Computed values

Task: estimate the vdW-DF-cx result for the (100) surface of t-zirconium(IV) oxide (7.2-Å-thick slab).
Answer: VBM depth below vacuum 6.14 eV

Task: estimate the HSE result for an isolated sheet of ordered InSe0.5S0.5 [#6] (1L).
Answer: VBM depth below vacuum 6.64 eV

Task: estimate the MS2 result for a sheet of AlNbAs2Br2 [Pm] (2 layers) (remark: doubtful).
Answer: VBM depth below vacuum 5.53 eV

In experiments on SiO2 (amorphous), the ionisation energy is 9.4 eV.
Q: What does GGA-PBE give for the (110) surface of rutile-type silicon(IV) oxide (5.9-Å-thick slab)?
A: The VBM depth below vacuum is 8.12 eV.

Q: What does GGA-PBE give for the (10-10) surface of ordered Mg0.5Zn0.5O [#166] (5.3-Å-thick slab)?
A: The VBM depth below vacuum is 4.91 eV.

Q: What does GGA-PBEsol give for the (10-10) surface of Ga3PAs2 [#186] (3.4-Å-thick slab)?
A: The VBM depth below vacuum is 5.32 eV.

Experiment gives WS2 (R3m) an ionisation energy of 5.74 eV (film, 1 layer).
Q: What does DFT-LDA give for an isolated sheet of 2H-tungsten(IV) sulfide (1L)?
A: The VBM depth below vacuum is 5.93 eV.

Task: estimate the AM05 result for the (10-10) surface of wurtzite beryllium monoxide [#186] (4.7-Å-thick slab).
Answer: VBM depth below vacuum 7.41 eV

Q: What does HSE give for the (11-20) surface of Al3BAs4 [#160] (9.6-Å-thick slab)?
A: The VBM depth below vacuum is 5.40 eV.

Task: estimate the HSE06@PBE result for the (11-20) surface of ordered MgS0.25Se0.75 [#187] (4.5-Å-thick slab).
Answer: VBM depth below vacuum 6.48 eV

When AgCl (Fm-3m) is measured, the ionisation energy is 6 eV (photoemission threshold).
Task: estimate the r²SCAN result for the (001) surface of rock-salt silver monochloride [#225] (21.8-Å-thick slab).
Answer: VBM depth below vacuum 5.64 eV

Task: estimate the r²SCAN result for the (010) surface of gallium orthoniobate (GaNbO4) [#65] (10.0-Å-thick slab).
Answer: VBM depth below vacuum 7.52 eV

Task: estimate the GGA-PBE result for the (11-20) surface of Ca2Zn2S3Se [#156] (8.3-Å-thick slab).
Answer: VBM depth below vacuum 5.16 eV

Q: What does WC give for the (010) surface of marcasite-type OsP2 [Pnnm] (5.9 Å film)?
A: The VBM depth below vacuum is 5.11 eV.

Q: What does GGA-PBEsol give for the (010) surface of ordered Hf0.5Ti0.5O2 [#11] (3.6-Å-thick slab)?
A: The VBM depth below vacuum is 7.92 eV.

Task: estimate the PW91 result for the (11-20) surface of K4ZnPAs [R3m] (14.1 Å film).
Answer: VBM depth below vacuum 2.37 eV